Simulation summary

formula	symmetry	theory	remark	average volume per atom [A^3/atom]	measured
orthorhombic Rb₃Cs₃O₂Br₂	Fmmm	MACE-MPA-0 (machine-learned potential)	-	37.1	-
triclinic BiPdSb	P1̄	PBE	-	24.9	-
tetragonal lutetium niobate (LuNbO₄)	I4₁/amd	r2SCAN	-	14.1	-
CoPdO₂ delafossite	-	SevenNet-0 (machine-learned potential)	-	11.9	-
rhombohedral Sb₂SSeTe	R3m	PBE+D3(BJ)	-	26.8	-
orthorhombic SnTiS₄	Imma	MACE-MPA-0 (machine-learned potential)	-	22.2	-
orthorhombic Hf₄Zn₂CaSnO₁₂	Immm	SevenNet-l3i5 (machine-learned potential)	-	12.5	-
orthorhombic ReMoWNbS₈	Pmm2	GFN1-xTB (tight binding)	doubtful: it relaxed to a cell whose proportions differ from the given one's by over 8%	16.9	-
hexagonal LiYSi	P6̄2m	PBEsol	-	19.5	-
monoclinic ZnCdMgO₃	Cm	PBEsol	-	13.2	-
hexagonal La2O3	P-3m1	r2SCAN	-	16.4	La2O3 (Ia-3): volume 18.62 Å³/atom (diffraction)
HfTaZr2Nb4W4	Pmm2	MACE-MPA-0 (machine-learned potential)	-	19.0	-
orthorhombic PtIrSi₂	Pmc2₁	PET-OMAD-S (machine-learned potential)	-	14.5	-
tetragonal HfZrO₄	I4₁/a	LDA	-	10.6	-
cubic Ga₄ZnCdO₈	F4̄3m	MACE-MPA-0 (machine-learned potential)	-	11.4	-
tetragonal TaVC₂	P4/mmm	SevenNet-0 (machine-learned potential)	-	10.2	-